First-principles data

Sm2Pt9Al3 (space group C2/c, #15)
functional: DFT-r2SCAN
average volume per atom: 16.9 A^3/atom

Ti2SnO5 (space group Pmmn)
functional: DFT-r2SCAN
average volume per atom: 12.8 A^3/atom

RbAlW2O8 (space group P-3m1, #164)
functional: r2SCAN+U
average volume per atom: 16.8 A^3/atom

half-Heusler MnPtSn (space group F-43m)
functional: DFT-r2SCAN
average volume per atom: 20.0 A^3/atom
measured: volume = 20.48 Å³/atom (diffraction)